Computed values

formula  space group  system  theory  remark  result  measured
Ta₂TiC₃  Immm  (001) face, t_film = 9.3 Å  PBEsol  -  work function φ 4.2 eV  -
ICl₃F₁₂  Cm  -  rev-vdW-DF2  -  mean nearest-neighbour (NN) distance of iodine for a coordination number of 2 1.937 Å; mean nearest-neighbour (NN) distance of chlorine for a coordination number of 2 1.683 Å  -
Ta₂NbN₃  Ima2  (010) face, t_film = 4.5 Å  PBE  -  work function φ 4.4 eV  -
ZrTiSi₂  Pmc2₁  hafnium-on-zirconium substitution (Hf_Zr), 25% Hf doping  PBE  -  density of states within about 0.4 eV of the Fermi energy 0.380 states/eV per atom  -
HfTiC₂  P4/mmm  -  PET-MAD-S 1.6 (machine-learned potential)  -  B0 222 GPa  -
Ni2SeTe  P4mm  sheet, 2 layers  r2SCAN  doubtful  work function φ 5.1 eV  -
marcasite FeS2  Pnnm  -  LDA  -  unit-cell edge length a 4.348 Å; lattice constant b 5.309 Å; length of lattice vector c 3.327 Å  a = 4.447, b = 5.429, c = 3.385 Å (marcasite, single crystal, 160 K, Pnnm setting, single-crystal X-ray diffraction, on the paper's own axes)
rocksalt cadmium monoxide  -  -  PBEsol  -  unit-cell edge length a 4.703 Å  a = 4.7 Å
rocksalt lead monoselenide  Fm-3m  (110) face, t_film = 8.8 Å  WC  doubtful: it includes the strain energy of another functional's geometry  surface energy γ 0.4 J m-2  -
InGaN₂  I-42d  neutral gallium-site vacancy (V_Ga), supercell of 32 atoms  r2SCAN  -  cell spin magnetic moment 3 μ_B; largest on-site spin moment 0.496 μ_B  -
MgZnO2  R-3m  (11-20) surface, 8.9 Å film  PBE  doubtful: it includes the strain energy of another functional's geometry  surface energy γ 1.7 J m-2  -
Al₂NAs  P-4m2  -  WC  -  density of states within about 0.4 eV of the Fermi energy 0.206 states/eV per atom  -